| crystal | space group | case | functional | remark | result | measured |
|---|---|---|---|---|---|---|
| Pt$_2$GeSi | Pmc2$_1$ | - | PET-OMAD-S (machine-learned potential) | - | formation energy -0.61 eV per atom | - |
| titanium dioxide | P3$_2$21 | +0.8% [1$\bar{1}$00] uniaxial strain | PET-MAD-S 1.6 (machine-learned potential) | - | energy relative to the unstrained cell 0.164 meV/atom; uniaxial stress, positive in tension 0.339 GPa | - |
| vanadium iron silicide (VFeSi) | Pnma | - | PBE | - | largest spin moment on one atom 0.210 μB | - |
| hexagonal tantalum disilicide | - | ε$_{biax}$ = -2.25% in the (11$\bar{2}$0) plane | MACE-MPA-0 (machine-learned potential) | - | energy relative to the unstrained cell 28.84 meV/atom; mean in-plane stress, positive in tension -14.84 GPa | - |
| gallium indium nitride (Ga$_4$InN$_5$) | R$\bar{3}$m | ε$_{biax}$ = -1% in the (0001) plane | PBEsol | - | strain normal to the (0001) plane 0.393 % | - |
| delta-titanium nitride | - | +1.5% [001] uniaxial strain | PBEsol | - | volume 9.4 Å³ per atom | unstrained TiN (Fm-3m): volume = 9.49 Å³/atom (diffraction) |
| HfNbCN | R3m | +1.5% biaxial strain in the (0001) plane | PBEsol | - | density of states within about 0.2 eV of the Fermi level 0.339 states/eV per atom; mean Fermi velocity 6.656 10⁵ m/s; energy relative to the unstrained cell 8.320 meV/atom; mean in-plane stress, positive in tension 7.952 GPa | - |
| CuAl$_5$ intermetallic | Amm2 | - | EAM (force field) | doubtful: it relaxed to a cell whose proportions differ from the given one's by over 8%; without LO-TO splitting | highest zone-center phonon 285 cm⁻¹ | - |
| barium iron niobate | P4/mmm | ε$_{biax}$ = +0.8% in the (001) plane | CHGNet 0.3.0 (machine-learned potential) | - | energy relative to the unstrained cell 1.414 meV/atom; mean in-plane stress, positive in tension 1.961 GPa | - |
| Ti3Co3Ge2Si | P-6 | - | r2SCAN | - | theoretical band gap 0.00 eV | - |
| gallium aluminum nitride (GaAl$_3$N$_4$) | P3m1 | ε$_{biax}$ = -1.5% in the (0001) plane, all other strains zero | PBE | - | energy relative to the unstrained cell 7.990 meV/atom; mean in-plane stress, positive in tension -7.800 GPa | - |
| magnesium cobalt oxide (MgCo$_3$O$_4$) | Cm | - | PBE | - | theoretical band gap 0.24 eV | - |